Simulation summary

Calculations on huntite-type YAl$_3$(BO$_3$)$_4$ with BEEF-vdW yield a longitudinal speed of sound of 9.04 km/s, a transverse speed of sound of 4.82 km/s and a Debye temperature of 755 K. In experiments on YAl3(BO3)4 (R32), the Debye temperature is 820 K (calorimetric, approximate value, from 1.5-25 K data, specific heat).
With SCAN, we obtain for stibnite Sb2S3 in Pnma a longitudinal speed of sound of 3.14 km/s, a transverse speed of sound of 1.64 km/s and a Debye temperature of 176 K. In the lab, it shows a Debye temperature of 310 K (orthorhombic).
With r2SCAN, we obtain for ZnO a longitudinal speed of sound of 6.00 km/s, a transverse speed of sound of 2.71 km/s and a Debye temperature of 399 K. When ZnO (P63mc) is measured, the longitudinal speed of sound is 6.4 km/s (300 K), the transverse speed of sound is 2.84 km/s (Voigt-Reuss-Hill average of measured elastic constants) and the Debye temperature is 416 K (wurtzite, extrapolated to 0 K).
With revPBE, we obtain for AuCu3-type YbIn$_3$ a longitudinal speed of sound of 2.90 km/s, a transverse speed of sound of 1.69 km/s and a Debye temperature of 187 K.
Calculations on rhombohedral Bi2Se3 in R-3m with r2SCAN yield a longitudinal speed of sound of 2.42 km/s, a transverse speed of sound of 1.42 km/s and a Debye temperature of 138 K. Experiment gives Bi2Se3 (R-3m) a Debye temperature of 180 K.
With BEEF-vdW, we obtain for Mn5Si3-type Zr$_5$Si$_3$ a longitudinal speed of sound of 6.48 km/s, a transverse speed of sound of 3.82 km/s and a Debye temperature of 470 K. Experiment gives Zr5Si3 (P63/mcm) a Debye temperature of 434 K (calorimetric, low-temperature specific heat).
With optB86b-vdW, we obtain for 3C-SiC a longitudinal speed of sound of 12.1 km/s, a transverse speed of sound of 7.68 km/s and a Debye temperature of 1138 K. As measured, SiC (F-43m) has a longitudinal speed of sound of 11.2 km/s (cubic) and a Debye temperature of 1200 K (3C, 300 K). As measured, SiC (phase not stated) has a transverse speed of sound of 7640 m/s (ceramic, density 3.1 g/cm3, acoustic microscopy pulse echo).
Calculations on NiTa2O6 in P42/mnm with vdW-DF-cx yield a longitudinal speed of sound of 6.09 km/s, a transverse speed of sound of 3.17 km/s and a Debye temperature of 460 K.
Calculations on filled skutterudite CaFe$_4$Sb$_{12}$ with PBE yield a longitudinal speed of sound of 4.48 km/s, a transverse speed of sound of 2.57 km/s and a Debye temperature of 297 K.
Calculations on chalcopyrite CdGeAs2 in I-42d with revTPSS yield a longitudinal speed of sound of 4.07 km/s, a transverse speed of sound of 2.20 km/s and a Debye temperature of 247 K. In the lab, it shows a longitudinal speed of sound of 3.78 km/s and a Debye temperature of 253 K (single crystal).
With LDA, we obtain for RbC$_8$ in Fddd, no. 70 a longitudinal speed of sound of 9.01 km/s, a transverse speed of sound of 5.35 km/s and a Debye temperature of 384 K. As measured, it has a Debye temperature of 361.9 K (calorimetric, low-temperature calorimetry).
With LDA, we obtain for MnGa$_4$ in Im$\bar{3}$m, no. 229 a longitudinal speed of sound of 5.60 km/s, a transverse speed of sound of 3.33 km/s and a Debye temperature of 434 K. Experiment gives it a Debye temperature of 389 K (cubic PtHg4 type, calorimetric, relaxation calorimetry).
Calculations on ZrSiS in P4/nmm with MS2 yield a longitudinal speed of sound of 7.37 km/s, a transverse speed of sound of 4.45 km/s and a Debye temperature of 569 K.
With r2SCAN, we obtain for layered LiVO$_2$ a longitudinal speed of sound of 7.66 km/s, a transverse speed of sound of 4.50 km/s and a Debye temperature of 714 K.
Calculations on β-FeSe in P4/nmm, no. 129 with PBEsol yield a longitudinal speed of sound of 3.12 km/s, a transverse speed of sound of 1.86 km/s and a Debye temperature of 196 K. In the lab, FeSe (P4/nmm) shows a Debye temperature of 223 K (in the orthorhombic phase below about 90 K, from the low-temperature heat capacity, on a single crystal).
With r2SCAN+rVV10, we obtain for gray antimony (Sb) a longitudinal speed of sound of 3.45 km/s, a transverse speed of sound of 2.09 km/s and a Debye temperature of 208 K. Measurements on it find a longitudinal speed of sound of 3140 m/s (rhombohedral, 293 K), a transverse speed of sound of 1.73 km/s (293 K) and a Debye temperature of 211 K (low-temperature value).